Calculated properties

When V_O⁰ (next to 1 Pb and 2 Ti) in PbTi₃O₈ [Cmmm] (supercell of 24 atoms) is calculated with DFT-HSE06, the computed largest energy gap near the Fermi level is 2.645 eV and the computed E_LUMO − E_HOMO is 2.645 eV.

We ran HSE06@PBE on V_Y⁰ in M'-YTaO₄ (supercell of 24 atoms) and found that its computed largest energy gap near the Fermi level is 3.353 eV, its computed E_LUMO − E_HOMO is 1.635 eV, its M_tot per cell is 3 Bohr magnetons and its highest spin moment of any atom is 0.324 Bohr magnetons. When YTaO4 (P2/c) is measured, the optical gap is 5.1 eV (at an unstated temperature, from absorption and luminescence, on a powder).

We ran PBE+D3(BJ) on a neutral Se vacancy (site 3 of 5) in CdZn4Se5 [Cm] (30-atom cell) and found that its computed largest energy gap near the Fermi level is 1.095 eV and its computed E_LUMO − E_HOMO is 1.095 eV. Experiment gives Cd0.2Zn0.8Se (alloy, zincblende, F-43m) a band gap of 2.37 eV (film, 300 K, spectroscopic ellipsometry).

We ran DFT-PBEsol on Te_I in a sheet of NbS₂I₂ (with 8.33% tellurium) and found that its computed largest energy gap near the Fermi level is 0.887 eV and its computed E_LUMO − E_HOMO is 0.284 eV.

We ran B3LYP on NaLaO₂ [I4₁/amd] and found that its computed largest energy gap near the Fermi level is 4.940 eV and its computed E_LUMO − E_HOMO is 4.940 eV.

We ran DFT-HSE06 on β-PbO and found that its computed largest energy gap near the Fermi level is 2.859 eV and its computed E_LUMO − E_HOMO is 2.859 eV. In experiments on PbO (Pbcm), the band gap is 2.8 eV (massicot).

When Ba₂SrTi₃O₉ [Pmm2] is calculated with DFT-HSE06, the computed largest energy gap near the Fermi level is 3.236 eV and the computed E_LUMO − E_HOMO is 3.236 eV.

We ran HSE06@PBE on Na_K in KO₃Br [R3m] (substituted fraction x = 1/7) and found that its computed largest energy gap near the Fermi level is 5.012 eV and its computed E_LUMO − E_HOMO is 5.012 eV.